DFT results

crystal & space group & system & theory & remark & result & expt. \\
\hline
CdSnBi$_2$ & No. 225 & at 1.5 GPa & DFT-PBEsol & - & calculated energy gap 0.00 eV & - \\
Sb$_2$Sc$_2$Se$_3$Te$_3$ & No. 160 & -1% biaxial strain in the (0001) plane & HSE06+D3 & - & calculated energy gap 0.80 eV & - \\
Zr$_3$AlP & No. 63 & - & DFT (r2SCAN) & - & E$_{form}$ -0.84 eV per atom & - \\
Co$_5$Ag$_3$ & No. 25 & - & PET-OMat-S (machine-learned potential) & - & frequency of the lowest Γ-point optical mode (negative values denote imaginary frequencies) 49.97 cm-1 & - \\
halite (NaCl) & - & - & vdW-DF2 & - & G$_{Hill}$ 18.13 GPa; Hill Young's modulus E$_H$ 45.17 GPa; elastic stiffness coefficient c$_{11}$ 61.80 GPa; elastic stiffness coefficient c$_{12}$ 13.51 GPa; elastic stiffness coefficient c$_{44}$ 14.95 GPa & shear modulus = 15 GPa (cubic, polycrystal, 293 K), Young's modulus = 40 GPa (rock salt), C11 = 48.6 GPa (single crystal, 298 K), C12 = 12.3 GPa (rock-salt, single crystal, 293 K), C44 = 13.3 GPa (at 4.2 K, on a single crystal) \\
CuC$_2$N$_3$ & No. 63 & +2% uniaxial strain along [001], other dimensions held & HSE06+D3 & - & average distance from each atom to its closest neighbor 1.291 Å; smallest first-neighbour distance of copper 1.812 Å; longest Cu bond length in the first coordination shell 1.812 Å & - \\
Pd$_2$AuSn$_4$ & No. 166 & at 2.5 GPa & DFT (r2SCAN) & - & density of states N(E) averaged over approximately E$_F$ ± 0.2 eV 0.322 states/eV per atom & - \\
GaAl$_3$P$_3$Sb & No. 160 & - & TASK & - & electron band mass 0.26 m₀ & - \\
Mg$_2$Ni$_2$Si$_3$ & No. 12 & at 4 GPa & GAM & - & V/N 12.9 Å^3/atom & - \\
ZrTiSe$_3$Te & No. 8 & - & r²SCAN-L & doubtful: it includes the strain energy of another functional's geometry & E$_{form}$ -1.24 eV per atom & - \\
CoNiAl$_5$ & No. 160 & - & PET-OMat-S (machine-learned potential) & - & frequency of the lowest Γ-point optical mode (negative values denote imaginary frequencies) 57.89 cm-1 & - \\
Mn$_2$Co$_5$ & No. 166 & - & DFT (r2SCAN) & - & E$_{form}$ 0.08 eV per atom & - \\